Calculated properties

Within r2SCAN, Cd3HgS4 (cadmium mercury sulfide) (space group P3m1) (+1% uniaxial deformation along [11-20]) is found to have a volume of 25.7 Å³ per atom.
Within r2SCAN, wurtzite CdSe is found to have a volume of 28.9 Å³ per atom. When it is measured, the volume is 28.05 Å³/atom (diffraction).
Within PBEsol, TaNbO5 (tantalum niobium oxide) (space group Cmcm) (at 8 gigapascals) is found to have a volume of 15.8 Å³ per atom.
Within PET-OMat-S (machine-learned potential), the In-Ag-Sn compound In2Ag3Sn2 (space group C2/m) (remark: doubtful) is found to have a volume of 23.1 Å³ per atom.
Within PW91, GeSi9 (space group I-4m2) is found to have a volume of 21.0 Å³ per atom.
Ca4Cl5F3 (space group P-43m) was studied in r2SCAN, where its volume equals 21.1 Å³ per atom.
CuGaOSe (space group R3m) (at 6 gigapascals) was studied in MACE-MPA-0 (machine-learned potential), where its volume equals 15.8 Å³ per atom.
the Li-Pd-In compound Li2PdIn (space group F-43m) (+1.5% uniaxial deformation along [111]) was studied in PBEsol, where its volume equals 15.8 Å³ per atom.
W3ReO12 (tungsten rhenium oxide) (space group Cm) (at 5 gigapascals) was studied in r2SCAN, where its volume equals 13.5 Å³ per atom.
Within MACE-MPA-0 (machine-learned potential), In3P2As (space group P3m1) is found to have a volume of 27.6 Å³ per atom.
Sc2InN3 (scandium indium nitride) (space group Immm) ((001) in-plane biaxial strain of +1.2%) was studied in PET-OMAD-S (machine-learned potential), where its volume equals 11.8 Å³ per atom.
Within PBEsol, Li2CuSb (space group F-43m) is found to have a volume of 15.3 Å³ per atom.
Within PET-OMAD-S (machine-learned potential), Ga3AlN4 (gallium aluminum nitride) (space group P3m1) is found to have a volume of 11.2 Å³ per atom.
RbCeOSe (space group Pmm2) ((001) in-plane biaxial strain of +1.2%) was studied in PBEsol, where its volume equals 30.6 Å³ per atom.
Within MACE-MPA-0 (machine-learned potential), In2CO (space group R-3m) is found to have a volume of 14.1 Å³ per atom.
Within GFN1-xTB (tight binding), Sn5Ge2Si3 (space group R3m) (-1.5% uniaxial deformation along [0001]) is found to have a volume of 27.7 Å³ per atom.
Within r2SCAN+D3(BJ)-ATM, Ga4ScAlN6 (gallium scandium aluminum nitride) (space group Cm) (-2.4% uniaxial deformation along [001]) is found to have a volume of 11.5 Å³ per atom.
Within PET-MAD-S 1.6 (machine-learned potential), PbSnSSe (space group R3m) ((0001) in-plane biaxial strain of -1.6%) is found to have a volume of 26.7 Å³ per atom.
Within MACE-MPA-0 (machine-learned potential), TiO2 (titanium oxide) (space group P3_121) is found to have a volume of 19.7 Å³ per atom. Measurements on TiO2 (P42/mnm) find a volume of 10.41 Å³/atom (diffraction).
Within PET-OMat-S (machine-learned potential), Ge2SeTe (space group R-3m) is found to have a volume of 24.9 Å³ per atom.
Within PBE, SnGe3Si2N8 (space group Pm) (-1.5% uniaxial deformation along [100]) is found to have a volume of 12.5 Å³ per atom.
the Sr-Pb compound SrPb (space group Cmcm) was studied in PBE, where its volume equals 37.5 Å³ per atom. When it is measured, the volume is 35.66 Å³/atom (diffraction).
Within r2SCAN, RbGeBr2I (space group P4/mmm) (at 8 gigapascals) is found to have a volume of 28.9 Å³ per atom.
Within CHGNet 0.3.0 (machine-learned potential), the Li-Rh-Pt-Ga compound Li2RhPtGa4 (space group R-3m) ((0001) in-plane biaxial strain of -1%) is found to have a volume of 14.4 Å³ per atom.
ZrNBr (space group Pmmn) (-0.8% biaxial strain in the (001) plane) was studied in MACE-MPA-0+D3(BJ) (machine-learned potential), where its volume equals 21.0 Å³ per atom. In experiments on unstrained ZrNBr (Pmmn), the volume is 21.37 Å³/atom (diffraction).
YScIn2N4 (space group Cm) was studied in SevenNet-l3i5 (machine-learned potential), where its volume equals 13.1 Å³ per atom.
Within LDA, SnSi2Ge3 (space group I-4m2) ((001) in-plane biaxial strain of -0.75%) is found to have a volume of 22.8 Å³ per atom.
Within PBE, KMoS2 (potassium molybdenum sulfide) (space group P-1) is found to have a volume of 20.0 Å³ per atom.
Within SevenNet-l3i5+D3(BJ) (machine-learned potential), Rb3TaO8 (rubidium tantalum oxide) (space group I-42m) is found to have a volume of 17.0 Å³ per atom. When it is measured, the volume is 16.76 Å³/atom (diffraction).
Within LDA, antifluorite Mg2Sn (space group Fm-3m) (at 3 GPa) is found to have a volume of 23.6 Å³ per atom. Experimentally, Mg2Sn (Fm-3m) at ambient pressure has a volume of 25.80 Å³/atom (diffraction).
TiMoS3 (titanium molybdenum sulfide) (space group P2_1/m) was studied in MACE-MPA-0 (machine-learned potential), where its volume equals 17.0 Å³ per atom.
Pb3HfNb2O9 (space group Cmmm) was studied in r2SCAN, where its volume equals 13.6 Å³ per atom.